First-principles data

Task: estimate the r²SCANh result for Li4NCl (R-3m).
Answer: E_f -1.01 eV/atom

Task: estimate the r²SCAN+U result for Fe1 Ir2 Na1 O8 (#13).
Answer: cell volume per atom 11.6 Å³ per atom

Task: estimate the r²SCAN+rVV10 result for B1 Cr1 F5 (#5).
Answer: calculated density 3.27 g/cm³, energy relative to the most stable decomposition products 26 meV/atom and cohesion energy 4.99 eV/atom

Task: estimate the r2SCAN meta-GGA result for KMgBr3 (Pnma).
Answer: cell volume per atom 28.9 Å³ per atom

Task: estimate the r2SCAN meta-GGA result for Cs1 Fe1 O4 Si1 (#33).
Answer: net magnetization 0.00 μB/atom

Q: What does HSE06+D3 give for Ni(NH3)2I2 (Imm2)?
A: The E_f is -0.49 eV/atom.
In experiments on Ni(NH3)2I2 (phase not stated), the formation enthalpy is -350 kJ/mol (single crystal).

Task: estimate the r2SCAN meta-GGA result for Au1 Hf3 Sc1 Zn1 (#99).
Answer: calculated density 11.67 g/cm³, cohesion energy 5.01 eV/atom and density of states at the Fermi energy 0.53 per eV per atom

Task: estimate the HSE06 hybrid DFT result for Al3 Ga1 O6 (#146).
Answer: computed smallest valence-to-conduction band separation at the same k-point 6.91 eV
When Al3 Ga1 O6 (alloy, R-3c) is measured, the band gap is 7.88 eV (film, XPS energy-loss onset).

Q: What does r2SCAN meta-GGA give for Al1 B2 Na3 O6 (#164)?
A: The net magnetization is 0.00 μB/atom.

Task: estimate the PBEsol+U+V result for Fe1 Li1 O4 P1 (#63).
Answer: d character of the VBM (PBEsol+U+V) 18 %, average Hubbard interaction ⟨U⟩ by the linear-response (LR) method 7.48 eV and average metal–ligand intersite Hubbard V from linear response 0.99 eV

Task: estimate the r²SCAN+rVV10 result for BiTeBr (Pnma).
Answer: cell volume per atom 33.5 Å³ per atom

Q: What does DFT (PBEsol) give for Ac1 Cs1 Mg1 Te3 (#63)?
A: The net magnetization is 0.00 μB/atom.

Task: estimate the r2SCAN meta-GGA result for Aurivillius-phase BaBi2Ta2O9 (#139).
Answer: calculated density 9.18 g/cm³, energy relative to the most stable decomposition products 17 meV/atom and cohesion energy 5.99 eV/atom

Task: estimate the r2SCAN meta-GGA result for I1 Tl1 (#194).
Answer: computed band-gap energy 2.22 eV
When I1 Tl1 (Cmcm) is measured, the band gap is 2.87 eV (single crystal, 2 K, polarised reflectance).

Task: estimate the r²SCAN+rVV10 result for Ni1 Sb2 V2 (#187).
Answer: net magnetization 0.00 μB/atom

Task: estimate the r²SCAN fit to orders result for Na2RuSbO6 (R-3) (transition: Néel).
Answer: T_N^MF (total-energy mapping) 1076 K, Weiss constant from a fit to ordered spin states -1076 K, magnon bandwidth from energy mapping 202 meV and magnon velocity from energy mapping 69.8 km s⁻¹